Simulation summary

tetragonal HfCuSiAs in P4/nmm, No. 129, +1.5% [001]/[100] shear strain / DFT-HSE06 / calculated band gap: 0.0 eV
orthorhombic Cu₂CrSiSe₄ in Pmn2₁, No. 31 / MACE-MPA-0 (machine-learned potential) / volume: 22 Å³ per atom
tetragonal NiNb₂O₆ in P4₂/mnm, No. 136 / DFT-PBEsol / largest spin moment on one atom: 1.527 μB
tetragonal La₂HfN₂S₂ in I4/mmm, No. 139 / PBEsol+SOC / hole mass (harmonic mean over directions): 0.286 m_e
trigonal InAl₅P₂As₄ in P3m1, No. 156, (0001) biaxial strain, ε = -1.5% / DD-PBE0 / onset of strong absorption (10 per μm): 3.153 eV / reflectance at 589 nm: 27.61 % / refractive index at 589 nm: 3.213 / extinction coefficient at 589 nm: 0.074 / refractive index at 193 nm: 1.651 / extinction coefficient at 193 nm: 2.886
PdPtNi6 in P-6m2, spins ferromagnetic / PBEsol+SOC / density of states within about 0.2 eV of the Fermi level: 1.848 states/eV per atom / largest spin moment on one atom: 0.685 μB / largest orbital moment on one atom, in size: 0.103 μB
hexagonal Hf₄AlC₂Se in P6̄m2, No. 187, (0001) biaxial strain, ε = +0.75% / DFT-PBEsol / density of states within about 0.2 eV of the Fermi level: 0.194 states/eV per atom / energy relative to the unstrained cell: 1.659 meV/atom / mean in-plane stress, positive in tension: 2.445 GPa
Au2GaSe3 in Cc / DFT (LDA) / calculated band gap: 0.0 eV
trigonal Mg₂Y₃In in P3̄m1, No. 164 / DFT-r2SCAN / volume: 27 Å³ per atom
scheelite ZrGeO₄, (001) biaxial strain, ε = -0.5% / PET-OMat-S (machine-learned potential) / volume: 11 Å³ per atom; vs measured: unstrained ZrGeO4 (I41/a): volume = 10.41 Å³/atom (diffraction)
ScHI2 in R3m / rVV10 / volume: 24 Å³ per atom
In4NP2As in Pm, -3% biaxial strain in the (100) plane / DFT-r2SCAN / lattice constant a: 6.729 Å / lattice constant b: 3.908 Å / lattice constant c: 6.827 Å / density: 5.644 g/cm³ / mean distance to the nearest neighbour: 2.347 Å / shortest distance from As to its first shell of neighbours: 2.575 Å
rhombohedral C₆H₁₈Cr₂N₁₂ in R3̄, No. 148 / rVV10 (remark: without LO-TO splitting) / highest zone-center phonon: 3391 cm⁻¹
tetragonal Ti₅AgIn₄ in P4/mmm, No. 123 / SOGGA / formation energy: -0.2 eV per atom
cubic FeIr₃ in Pm3̄m, No. 221, under uniaxial strain of +1.6% in the [001] direction / BEEF-vdW / volume: 14 Å³ per atom
rhombohedral Pd₄In₃ in R3̄, No. 148 / PET-OMAD-S (machine-learned potential) / elastic constant C44: 18.71 GPa / Poisson's ratio (Hill average): 0.420 / longitudinal speed of sound in a polycrystal: 3.788 km/s / transverse speed of sound in a polycrystal: 1.409 km/s / elastic Debye temperature: 185.9 K